As measured, Cu1 Ti1 (P4/nmm) has a formation enthalpy of -22.25 kJ/mol (calorimetry). PBE predicts that orthorhombic Cu1 Ti1 (space group #51) has a formation energy per atom of -0.07 eV per atom.

rSCAN gives rhombohedral Ge5 Si9 (space group #160) (remark: doubtful: it includes the strain energy of another functional's geometry) a formation energy per atom of 0.02 eV per atom.

LDA predicts that Zr2CN (space group P4/mmm) (remark: doubtful: it includes the strain energy of another functional's geometry) has a formation energy per atom of -1.61 eV per atom.

MACE-MPA-0 (machine-learned potential) gives trigonal Hg2 S3 Zn1 (space group #156) a formation energy per atom of -0.33 eV per atom.